Simulation summary

Within MACE-MPA-0 (machine-learned potential), monoclinic Ag₂TiInO₄ (space group C2/m) (remark: not the ground state) is found to have a cell volume per atom of 14 Å^3/atom.

Within r2SCAN meta-GGA, MnP-type NiSi (space group Pnma) (-2% uniaxial strain along [001]) is found to have a cell volume per atom of 12 Å^3/atom. In experiments on unstrained NiSi (Pnma), the volume is 12.15 Å³/atom (diffraction).

Within HISS, monoclinic La₂SbSe (space group C2/m) is found to have a cell volume per atom of 31 Å^3/atom.

orthorhombic Zn₃Cu (space group Pmmm) was studied in HSE06 hybrid DFT (remark: doubtful: it relaxed to a cell whose proportions differ from the given one's by over 8%), where its cell volume per atom equals 14 Å^3/atom.